First-principles data

## CaY2Te4 (No. 10)
hybrid DFT (HSE06) results
calculated least direct gap: 1.28 eV
density: 4.97 g/cm³
energy above competing phases: 10 meV/atom

## KTa3O8 (No. 14)
DFT (r2SCAN) results
lattice thermal conductivity in its best direction at 300 K by the Boltzmann equation in r2SCAN: 3.20 W/(m K)

## MgZn2As2 (P-3m1)
hybrid DFT (HSE06) results
calculated least direct gap: 1.48 eV
calculated band gap with spin-orbit coupling: 0.59 eV
density: 5.26 g/cm³
energy above competing phases: -19 meV/atom

## Ag2CdSnTe4 (I-4), temperature: 900, bands: hse06, carriers: electrons, doping: 19
strained cells' levels (r2SCAN, without spin-orbit coupling) results
electrons' deformation potential: 4.5 eV

## Mg4Pt2GaGe (P-6m2)
DFT (r2SCAN) results
bulk modulus: 99 GPa

## Ba2Hf7O16 (No. 148)
r2SCAN, quasi-harmonic to first order results
mean linear thermal expansion at 300 K by r2SCAN: 7.2 10⁻⁶/K
mean linear thermal expansion from 300 to 1000 K by r2SCAN: 8.4 10⁻⁶/K
mean Grüneisen parameter at 300 K by r2SCAN: 1.67
thermal pressure coefficient at 300 K by r2SCAN: 4.18 MPa/K
thermal expansion along a at 300 K by r2SCAN: 7.7 10⁻⁶/K
thermal expansion along b at 300 K by r2SCAN: 7.7 10⁻⁶/K

## Cu4Mo5O17 (No. 2)
hybrid DFT (HSE06) results
volume: 12.4 Å³ per atom
lab value: volume 12.15 Å³/atom (diffraction)

## (010) Sn2P2S6 surface (No. 14)
r2SCAN+rVV10 results
surface energy: 0.26 J/m²

## wurtzite-stannite Cu2ZnGeS4
r2SCAN, of the electrons alone, at long wavelengths results
birefringence: 0.152
refractive index: 2.782
lab value: Cu2ZnGeS4 (I-4): refractive index 2.65 (at 886 nm, variable-angle spectroscopic ellipsometry)

## Li2CdSnS4 (Pmn21)
DFT (r2SCAN) results
remark: without LO-TO splitting
highest zone-center phonon: 397 cm⁻¹

## thortveitite-type Zn2P2O7
hybrid DFT (HSE06) results
calculated band gap: 5.89 eV

## KPd2As2 (No. 139)
r2SCAN+rVV10 results
density: 6.68 g/cm³
energy above competing phases: 76 meV/atom
cohesive energy: 3.62 eV/atom
states at Fermi level: 0.57 per eV per atom

## (105) CaTh4Bi5 surface (No. 71)
DFT (r2SCAN) results
surface energy: 0.54 J/m²

## MgCdSe2 (Pna21), temperature: 300
DFT (r2SCAN) results
lattice thermal conductivity in its best direction at 300 K by the Boltzmann equation in r2SCAN: 5.23 W/(m K)
mean lattice thermal conductivity with one isotope of each element at 300 K by the Boltzmann equation in r2SCAN: 4.88 W/(m K)
share of the heat-carrying phonons' scattering that is by four-phonon collisions at 300 K by the Boltzmann equation in r2SCAN: 17.5 %
free path beyond which half of the heat is carried at 300 K by the Boltzmann equation in r2SCAN: 122.0 nm
lattice thermal conductivity along a at 300 K by the Boltzmann equation in r2SCAN: 4.44 W/(m K)
lattice thermal conductivity along b at 300 K by the Boltzmann equation in r2SCAN: 4.63 W/(m K)

## high-temperature Ru2Ge3
DFT (r2SCAN) results
density: 9.14 g/cm³
energy above competing phases: 6 meV/atom
cohesive energy: 5.17 eV/atom
lab value: Ru2Ge3 (orthorhombic, Pbcn): density 9.23 g/cm³

## rhombohedral Bi2Te3 (R-3m)
perturbation theory (r2SCAN) results
electronic permittivity, as AMSET was given it: 22.9

## K2Ti4O9 (No. 12)
hybrid DFT (HSE06) results
calculated least direct gap: 4.98 eV
density: 3.43 g/cm³
energy above competing phases: -1 meV/atom
lab value: band gap 3.54 eV (optical absorption edge)

## Ca5CdO6 (C2/m)
DFT (r2SCAN) results
electronic permittivity by r2SCAN: 3.76

## Ag2HgGeTe2S2 (No. 5)
Boltzmann equation in r2SCAN results
mean width of the phonons, as a share of their frequency, at 300 K by the Boltzmann equation in r2SCAN: 10.40 %

## LiTaO2 (P63/mmc)
HSE06, on the structure from r2SCAN, of the electrons alone, at long wavelengths results
birefringence in HSE06: 1.138
refractive index in HSE06: 2.680

## Cu2MgSiSe4 (Pmn21)
perturbation theory (r2SCAN) results
electronic permittivity, as AMSET was given it: 7.1

## (100) ScPtSi surface (No. 62)
DFT (r2SCAN) results
work function: 2.78 eV

## CaY2O2 (I4/mmm)
DFT (r2SCAN) results
phonon-limited resistivity at 300 K along the best direction in r2SCAN, with any correction for spin-orbit coupling: 11.71 μΩ cm

## In3Al5O12 (No. 230)
time-dependent LDA results
main peak of electron energy loss by TDDFT: 23.4 eV